Calculations on LaYO3 (P-3m1) (+2% uniaxial strain along [0001]) with HSE06 yield a calculated band gap Eg of 5.54 eV.
Calculations on Zr6CoIn2 (P-62m) with WC yield a calculated band gap Eg of 0.00 eV.
Calculations on CaMg2Se3 (Immm) with HSE06 yield a calculated band gap Eg of 3.20 eV.
Calculations on Cd4Al3GaAs4O4 (P1) with DD-r2SCANH+SOC yield a calculated band gap Eg of 1.26 eV.
With MVS, we obtain for KN3 (R-3m) (+2.25% shear strain between [1-100] and [11-20]) a calculated band gap Eg of 5.23 eV.
With r2SCAN+D3(BJ), we obtain for SiBr3 (R-3) (at 3 gigapascals) a calculated band gap Eg of 4.33 eV.
Calculations on ZrTa2C (Cmmm) with SG4 yield a calculated band gap Eg of 0.00 eV.
Calculations on ScMoSnN (P-3m1) with HSE06 yield a calculated band gap Eg of 0.00 eV.
Calculations on Sr4SbBiO (I4mm) with HSE06 yield a calculated band gap Eg of 1.57 eV.
Calculations on GaAlPSb (Pmc2_1) with HSE06 yield a calculated band gap Eg of 0.93 eV.
Calculations on Hg4MgS4Te (Imm2) with HSE06 yield a calculated band gap Eg of 0.36 eV.
Calculations on MgBe4SSe4 (I-4m2) with DD-r2SCANH yield a calculated band gap Eg of 4.11 eV.
With r2SCAN0, we obtain for KLiHgSe2 (I-4m2) a calculated band gap Eg of 2.27 eV.
Calculations on Sn2Ge2STe3 (R3m) with LC-ωPBE yield a calculated band gap Eg of 4.61 eV.
Calculations on Pd2InTi (P4/mmm) with HISS yield a calculated band gap Eg of 0.00 eV.
Calculations on Mg2SnGeP4 (I-4) with HSE06 yield a calculated band gap Eg of 2.29 eV.
With HSE06, we obtain for Pb4SnS5 (C2/m) a calculated band gap Eg of 0.58 eV. Experimentally, Pb0.8Sn0.2S (alloy, Pnma) has a band gap of 1.22 eV (295 K, diffuse reflectance).
With mBEEF, we obtain for YTiB4 (Immm) (on the lattice of YZrB4) a calculated band gap Eg of 0.00 eV.
With r²SCAN, we obtain for RbKAuSb (Ama2) a calculated band gap Eg of 1.33 eV.
Calculations on Zr3Co (Cmcm) (+2.25% shear deformation between [010] and [001]) with vdW-DF-cx yield a calculated band gap Eg of 0.00 eV.
With PBEsol, we obtain for BaSrZnTeO6 (F-43m) a calculated band gap Eg of 0.97 eV.
With MS2, we obtain for MgZrAuZn (F-43m) a calculated band gap Eg of 0.00 eV.
Calculations on ZrPb3O8 (C222) with r²SCAN yield a calculated band gap Eg of 1.21 eV.
With HSE06, we obtain for HfTi3Ge2 (Fmm2) a calculated band gap Eg of 0.00 eV.
Calculations on V5Cu (Cmmm) with WC yield a calculated band gap Eg of 0.00 eV.
Calculations on LuAu2GaS4 (I-4) with PBEsol yield a calculated band gap Eg of 0.76 eV.
Calculations on TaRuAgNi (Pmmm) with HSE06 yield a calculated band gap Eg of 0.00 eV.
Calculations on LaAgOSe (P4/nmm) with HSE06 yield a calculated band gap Eg of 2.16 eV.
Calculations on Hg4ZnS5 (R3m) with PBEsol yield a calculated band gap Eg of 0.00 eV.
Calculations on NaTaN2 (I-42d) with evGW0@r2SCAN yield a calculated band gap Eg of 3.91 eV.
Calculations on B5PAs2Sb2 (Imm2) with LDA yield a calculated band gap Eg of 0.71 eV.
Calculations on Na3TeF (Pm-3m) with HSE06 yield a calculated band gap Eg of 3.11 eV.